Computed values

When ZnHg4Se2Te3 (I-4m2) (-0.5% biaxial strain in the (001) plane) is calculated with SOGGA, the volume is 30.5 Å^3/atom. We ran r²SCAN+D3(BJ) on C7H6FN3O4S2 (P1) (-1.2% biaxial strain in the (001) plane) (remark: doubtful: the cell isn't fully relaxed) and found that its calculated E$_g$ is 3.71 eV. When a sheet of GeGa2Se4 is calculated with r2SCAN (remark: doubtful), the E$_{vac}$ − E$_F$ is 5.30 eV. We ran HSE06+D3(BJ) on C8H6N2S6 (P21/c) and found that its volume is 13.4 Å^3/atom. As measured, it has a volume of 13.60 Å³/atom (150 K, diffraction). When rhombohedral VS$_2$H (R3m, No. 160) is calculated with PBEsol+DMFT, the maximum PM-phase persistent d-shell moment is 0.000 Bohr magnetons and the highest instantaneous on-site magnetic moment of the d electrons is 1.727 Bohr magnetons. We ran PBEsol on orthorhombic Hf$_2$Zr$_2$CrN$_5$ (hafnium zirconium chromium nitride) (Immm, No. 71) (spins alternating (110) planes) and found that its total magnetic moment per atom is 0.00 μB per atom. When triclinic C$_{20}$H$_{20}$F$_6$O$_4$PS$_{12}$ (P$\bar{1}$, No. 2) (at 1 GPa) is calculated with HSE06+D3(BJ), the calculated E$_g$ is 0.00 eV. We ran PET-OMat-S+D3(BJ) (machine-learned potential) on chalcopyrite ZnSiAs$_2$ (I$\bar{4}$2d, No. 122) (-1.2% biaxial strain in the (110) plane) and found that its strain energy E$_s$ is 2.988 meV atom⁻¹ and its average in-plane stress (tensile positive) is -1.894 GPa. When CaCr2Ga9 (P6/mmm) is calculated with PBE, the total magnetic moment per atom is 0.00 μB per atom. When monoclinic Y$_2$Cr$_2$B$_3$ (yttrium chromium boride) (C2/m, No. 12) (on the lattice of Y2Cr2C3) is calculated with PBEsol+DMFT, the maximum PM-phase persistent d-shell moment is 0.244 Bohr magnetons, the highest instantaneous on-site magnetic moment of the d electrons is 1.902 Bohr magnetons and the quasiparticle mass renormalization is 1.157. When monoclinic C$_4$O$_6$ (P2$_1$/c, No. 14) is calculated with MGGAC (remark: doubtful), the reciprocal of the direction-averaged inverse hole effective mass is 5.116 mₑ. We ran SCAN on orthorhombic Ni$_5$B$_2$ (nickel boride) (Cmmm, No. 65) (no spin) (remark: doubtful: it includes the strain energy of another functional's geometry) and found that its ΔE relative to the ferromagnetic (FM) start is 31.99 meV per Ni atom. When Li7BiO6 (R3) (on the lattice of Li7NbO6) is calculated with PBE0, the calculated E$_g$ is 4.91 eV. We ran MS-B86bl on hexagonal intermetallic SrCu (P6$_3$/mmc, No. 194) and found that its D(E) averaged from about 0.2 eV below to about 0.2 eV above E$_F$ is 0.580 states/eV per atom. We ran r2SCAN on trigonal GaAl$_4$BSb$_6$ (P3m1, No. 156) and found that its G$_{Hill}$ is 33.91 GPa, its VRH-averaged elastic modulus E is 85.27 GPa, its stiffness matrix element C11 is 104.9 GPa, its stiffness matrix element C12 is 36.56 GPa, its stiffness matrix element C13 is 30.25 GPa and its stiffness matrix element C33 is 124.2 GPa. When orthorhombic C$_2$HCl$_5$ (Pnma, No. 62) (+2.4% uniaxial strain along [001]) is calculated with SCAN0, the calculated E$_g$ is 7.20 eV. We ran PBEsol+DMFT on trigonal BaRhBiO$_6$ (barium rhodium bismuth oxide) (P312, No. 149) and found that its maximum PM-phase persistent d-shell moment is 1.255 Bohr magnetons and its highest instantaneous on-site magnetic moment of the d electrons is 1.823 Bohr magnetons. We ran SOGGA11 on trigonal Sr$_3$MgFe$_2$O$_9$ (strontium magnesium iron oxide) (P$\bar{3}$m1, No. 164) (-3% biaxial strain in the (0001) plane) and found that its total magnetic moment per atom is 0.00 μB per atom. We ran PET-MAD-S 1.6 (machine-learned potential) on tetragonal RbGaHf$_2$O$_6$ (rubidium gallium hafnium oxide) (P4/mmm, No. 123) (at 2.5 GPa) and found that its volume is 14.3 Å^3/atom. When orthorhombic intermetallic WCu$_5$ (Amm2, No. 38) (-3% biaxial strain in the (100) plane) is calculated with PET-OMat-S (machine-learned potential), the volume is 12.2 Å^3/atom. We ran PBEsol on cubic intermetallic Fe$_5$Al$_3$ (Im$\bar{3}$m, No. 229) and found that its total magnetic moment per atom is 0.55 μB per atom. We ran HSE06 on triclinic CaGe$_2$O$_5$ (+2% biaxial strain in the (010) plane) and found that its calculated E$_g$ is 4.28 eV. When trigonal ScAlSi$_2$ (scandium aluminum silicide) (P$\bar{3}$m1, No. 164) is calculated with PBEsol, the bulk modulus B is 90 GPa. When trigonal Ca$_3$SeTe$_2$ (P$\bar{3}$m1, No. 164) is calculated with PBEsol, the volume is 29.1 Å^3/atom.